Task: estimate the DFT (PBE) result for CaF$_{2}$ [P4$_{2}$/mnm, tetragonal].
Answer: cell volume per atom 16.4 Å³/atom
Experiment gives CaF2 (Fm-3m) a volume of 13.58 Å³/atom (diffraction).

Task: estimate the SevenNet-l3i5 (machine-learned potential) result for TiMoCoAl5 [P4/mmm] (+1.5% uniaxial strain along [100], other dimensions held).
Answer: E(ε) − E(0) 1.661 meV/atom and uniaxial stress (tension positive) 2.382 GPa

Q: What does RPBE give for Sn$_{3}$Te$_{2}$ [P2$_{1}$/m, monoclinic] (remark: doubtful: it includes the strain energy of another functional's geometry)?
A: The ΔH$_{f}$ is -0.06 eV per atom.

Q: What does MACE-MPA-0 (machine-learned potential) give for AlLuO$_{3}$ [R32, rhombohedral]?
A: The cell volume per atom is 11.1 Å³/atom.

Task: estimate the PET-OMat-S (machine-learned potential) result for NbZr$_{2}$CN$_{2}$ [P$\bar{3}$m1, trigonal].
Answer: cell volume per atom 12.0 Å³/atom

Task: estimate the DFT (PBEsol) result for WHfS4 [P-6m2] (remark: doubtful: it includes the strain energy of another functional's geometry).
Answer: ΔH$_{f}$ -1.08 eV per atom

Task: estimate the DFT (PBEsol) result for MgGeN2 [P3m1] (+2% biaxial strain in the (0001) plane).
Answer: strain component in the direction normal to (0001) -0.980 %

Q: What does DFT (r2SCAN) give for Pd$_{3}$TaTi$_{2}$Si$_{3}$ [Amm2, orthorhombic]?
A: The cell volume per atom is 14.9 Å³/atom.

Task: estimate the PBE0 result for Li$_{6}$PBi [P$\bar{6}$m2, hexagonal] ((0001) in-plane biaxial strain of +1.5%).
Answer: calculated smallest direct gap 2.252 eV

Q: What does DFT (PBEsol) give for Lu$_{2}$CsCAs [P4mm, tetragonal]?
A: The cell volume per atom is 31.7 Å³/atom.

Task: estimate the WC result for PtNi3Si4 [Pm].
Answer: mean density of states in a window of roughly ±0.2 eV centred on E$_{F}$ 0.284 states/eV per atom

Task: estimate the DFT (r2SCAN) result for AlBP$_{2}$ [C2/m, monoclinic].
Answer: mean density of states in a window of roughly ±0.4 eV centred on E$_{F}$ 0.079 states/eV per atom